First-principles data

1. Na2YBiO4 (space group P2/m), at p = 2.5 GPa: evGW0@PBEsol theoretical smallest direct gap 3.728 eV
2. Cs2PbCl2At2 (space group I4/mmm), at p = 1.5 GPa: HSE12s theoretical smallest direct gap 2.832 eV
3. yttrium oxyselenide (space group P-3m1), (0001) in-plane biaxial strain of +2.4%: DD-RSH-CAM theoretical smallest direct gap 4.008 eV
4. Sn3S2Se4 (space group P-3m1), (0001) in-plane biaxial strain of +4.5%: HSE06+D3 theoretical smallest direct gap 1.212 eV, E_strain 40.68 meV atom⁻¹, average in-plane stress (tensile positive) 5.268 GPa
5. ZrS2Br2 (space group C2/m): r2SCAN+D3(BJ) theoretical smallest direct gap 1.709 eV
6. ordered Ge0.5Si0.5C (space group R3m): DFT-PBEsol theoretical smallest direct gap 2.622 eV
7. BeCdHgSe3 (space group P3m1): DFT-HSE06 theoretical smallest direct gap 1.262 eV
8. InCl2Br (space group C2/m), +1.5% shear deformation between [010] and [001]: HSE06+D3 theoretical smallest direct gap 4.592 eV, E_strain 0.127 meV atom⁻¹, σ_shear 0.073 GPa
9. K2NaIrH6 (space group Fm-3m), (110) in-plane biaxial strain of +0.8%: DFT-r2SCAN theoretical smallest direct gap 2.893 eV
10. OsTeSe (space group Pmn21), on the lattice of FeTeSe: GW (G0W0 from HSE06) theoretical smallest direct gap 1.575 eV
11. La2ZnPtO6 (space group R-3): evGW@r2SCAN theoretical smallest direct gap 4.185 eV
12. LaOF (space group P4/nmm), on the lattice of PrOF: DFT-r2SCAN theoretical smallest direct gap 2.804 eV
13. ZrPdSn (space group F-43m), under biaxial strain of +2% in the (111) plane, other dimensions fixed: DFT-HSE06 theoretical smallest direct gap 1.375 eV, E_strain 15.22 meV atom⁻¹, average in-plane stress (tensile positive) 5.626 GPa
14. Ba3LaY3O9 (space group R3): r2SCAN+D3(BJ)-ATM theoretical smallest direct gap 4.097 eV
15. delafossite silver indium oxide: GW (G0W0 from r2SCAN) theoretical smallest direct gap 2.522 eV; vs measured: smallest direct gap 3.0 eV (3-layer polytype, powder, diffuse reflectance)
16. HfZr2O6 (space group Cm): TPSSh theoretical smallest direct gap 5.133 eV